ordered Ge$_{1.5}$Si$_{1.5}$N$_{4}$ (P-6), +3.6% biaxial strain in the (0001) plane; PBE; average in-plane stress (tensile positive): 14.91 GPa
CuSbSe$_{2}$ (R3m); SCAN; electronic density of states near the Fermi level (within about 0.2 eV): 0.458 states/eV per atom; average Fermi velocity: 4.128 10⁵ m/s
ordered AlP$_{0.375}$As$_{0.625}$ (Amm2); HSE06@PBE; calculated E$_{g}$: 2.04 eV
Mg2SnSiO6 (R3), -1.5% biaxial strain in the (0001) plane; r²SCAN; calculated minimum direct band gap: 4.705 eV
Y2ScInN4 (R3m), at 16 GPa; PBEsol; ΔV/V$_{0}$: -7.251 %
ordered Al$_{0.5}$Ga$_{0.5}$As (P3m1); HSE06@PBE; calculated minimum direct band gap: 1.468 eV
MnTe (P6$_{3}$/mmc); PW91; maximum local spin moment: 3.736 μ_B; vs measured: ordered moment = 5 μB (NiAs type, for Mn)
In2AlAs3 (Pm), +2.4% uniaxial strain along [100]; MACE-MPA-0 (machine-learned potential); strain energy: 3.211 meV/atom; stress along the uniaxial loading direction (positive for tension): 1.585 GPa
anti-CdCl2-type Cs$_{2}$O; r²SCAN; electron effective mass: 0.38 m₀
ordered InP$_{0.6}$As$_{0.4}$ (Imm2); PBEsol (remark: doubtful: the gap is so narrow that the bands may be crossed or inverted); calculated E$_{g}$: 0.11 eV; vs measured: InP0.6As0.4 (alloy, F-43m): band gap = 0.93 eV (film, 4 K, photoluminescence)
PbSrFeBiO$_{6}$ (F-43m); r²SCAN (remark: not the ground state); magnetization M: 0.30 μB/atom
DyY (R-3m); LDA (VWN) (remark: doubtful: it includes the strain energy of another functional's geometry); energy relative to the P-6m2 phase: 3.05 meV/atom
AuAsSSe (Amm2), at 1 GPa; LDA; mean atomic volume: 19.3 Å³ per atom
HfSiC$_{2}$ (P6$_{3}$mc); PET-OMAD-S (machine-learned potential); bulk modulus: 168 GPa
Pb$_{3}$HfTi$_{2}$O$_{9}$ (Cmmm); BLYP (remark: doubtful); hole eff. mass (directional harmonic avg.): 1.730 m₀
fluorite TiO$_{2}$ (Fm-3m); PBEsol; electron effective mass: 0.68 m₀; vs measured: TiO2 (anatase, I41/amd): electron mass = 1 m_e (approximate)